Calculated properties

Crystal & Space group & System & lab value & Functional & Remark & Result \\
\hline
LiLa2AgO2Te2 & P-4m2 & - & - & PBEsol & - & formation enthalpy -2.1 eV/atom \\
InAlSb2 & P3m1 & - & - & WC & - & theoretical band-gap energy 0.3 eV \\
AgCo$_7$ & No. 42 & - & - & r2SCAN-L & - & net spin moment 1.5 μ_B/atom \\
W$_2$Si$_3$C$_5$ & No. 44 & - & - & MACE-MPA-0 (machine-learned potential) & - & modulus of rigidity (Hill average) 78.67 GPa; VRH-averaged elastic modulus E 208.4 GPa; ν (Hill average) 0.324; longitudinal wave velocity of the polycrystalline aggregate 6.416 km/s; S-wave velocity of the polycrystalline material 3.272 km/s; Θ$_D$ (elastic) 482.6 K \\
Hf6ZrTiAs2 & P4/mmm & - & - & SevenNet-l3i5 (machine-learned potential) & doubtful: the cell is unstable against strain in DFT & c$_{11}$ 134.8 GPa; c$_{12}$ 35.24 GPa; c$_{13}$ 63.22 GPa; c$_{33}$ 107.9 GPa; c$_{44}$ -140.1 GPa \\
Sn$_2$Ni$_2$LaMg & No. 164 & - & - & r2SCAN & - & formation enthalpy -0.5 eV/atom \\
Al$_2$Ga$_2$In$_2$AsN$_5$ & No. 5 & - & - & PET-MAD-S 1.6 (machine-learned potential) & without LO-TO splitting & highest optical phonon frequency at Γ 681 cm-1 \\
In$_2$NiZr$_6$ & No. 189 & - & - & GAM & - & formation enthalpy -0.2 eV/atom \\
C$_{20}$H$_{16}$Br$_2$ & No. 2 & - & - & vdW-DF3-opt2 & - & theoretical minimum direct band gap 3.339 eV \\
zinc-blende InP & F-43m & +6.75% shear strain between [001] and [110] & unstrained InP (sphalerite, F-43m): hole mass 0.4 m_e & GLLB-SC & - & directionally averaged hole effective mass (harmonic mean) 0.188 m_e \\
LN-type SnZnO$_3$ & - & - & - & HSE06 & - & formation enthalpy -1.6 eV/atom \\
AlFe$_4$Hf$_3$ & No. 166 & - & - & r2SCAN & - & lattice parameter a 4.314 angstrom; cell length c 21.21 angstrom; mass density 11.45 g/cm³; mean nearest-neighbor separation 2.592 angstrom \\
Ga$_2$NiMg$_6$ & No. 189 & - & - & LDA & doubtful: it includes the strain energy of another functional's geometry & formation enthalpy -0.1 eV/atom \\
Ir$_3$Mo & No. 63 & cell parameters taken from MnIr$_3$ & - & HSE06 & - & theoretical band-gap energy 0.0 eV \\
C$_6$H$_{12}$O$_6$Re$_2$S$_2$ & No. 2 & - & - & rVV10 & doubtful & electron band mass 5.58 m_e \\
cubic PbCsBr$_3$ & No. 221 & - & - & LDA & - & electron band mass 0.17 m_e \\
AlPt$_2$Pd$_2$ & No. 139 & under uniaxial strain of +1% in the [100] direction & - & MACE-MPA-0 (machine-learned potential) & - & elastic strain energy 0.613 meV/atom; uniaxial stress (tension positive) 1.273 GPa \\
cubic FeBaO$_3$ & No. 221 & - & a = 3.97 Å (cubic perovskite, powder); FeBaO3 (perovskite type): density 6.303 g/cm³ (X-ray cell volume) & r2SCAN & - & lattice parameter a 3.941 angstrom; mass density 6.542 g/cm³; mean nearest-neighbor separation 2.134 angstrom; shortest center-to-vertex distance in the Fe coordination polyhedron 1.971 angstrom; distance from Fe to its farthest first-shell neighbor 1.971 angstrom \\
BiSr$_2$AsO$_2$Te$_3$ & No. 8 & - & - & r2SCAN & - & formation enthalpy -1.5 eV/atom \\
Ir$_3$Ta & No. 139 & - & - & r2SCAN & - & S-wave velocity of the polycrystalline material 3.149 km/s; Θ$_D$ (elastic) 423.2 K \\
Pd2FeCo & Imm2 & - & - & r2SCAN & doubtful: it relaxed to a cell whose proportions differ from the given one's by over 8% & net spin moment 1.5 μ_B/atom \\
MnLa$_2$O$_4$ & No. 69 & - & - & r2SCAN & - & formation enthalpy -3.2 eV/atom \\
Ni$_6$FeHf & No. 123 & under uniaxial strain of +2% in the [001] direction & - & OFR2 & - & density of states N(E) averaged over approximately E$_F$ ± 0.2 eV 0.586 states/eV per atom; spin polarization near E$_F$ -45.33 %; highest spin magnetic moment among all atomic sites 3.101 μB \\
W$_2$NiLa$_2$Sr$_2$O$_{12}$ & No. 166 & external pressure of 5 GPa & W2NiLa2Sr2O12 (R-3) at ambient pressure: saturation moment per atom 0.1016 μB (powder, 2 K, SQUID saturation magnetization) & r2SCAN & - & net spin moment 0.1 μ_B/atom \\